First-principles data

With r2SCAN+rVV10, we obtain for KNaFe4As4 (space group Cmmm) (spins alternating (001) planes) a theoretical band gap of 0.00 eV.

With optB88-vdW, we obtain for 2H-TaS2 (space group P63/mmc) a volume of 19.7 Å³ per atom. Experimentally, it has a volume of 19.18 Å³/atom (diffraction).

Calculations on rhombohedral LaY4N5 (space group R-3m, No. 166) with PBE yield a theoretical smallest direct gap of 0.445 eV.

With PBE, we obtain for rhombohedral In4Al3GaS12 (space group R3, No. 146) a density of 4.100 g/cm³, a mean distance to the nearest neighbour of 2.445 Å, a lattice constant a of 6.389 Å, a lattice constant c of 34.19 Å and a mean distance from the S site to its 4 nearest neighbours of 2.559 Å.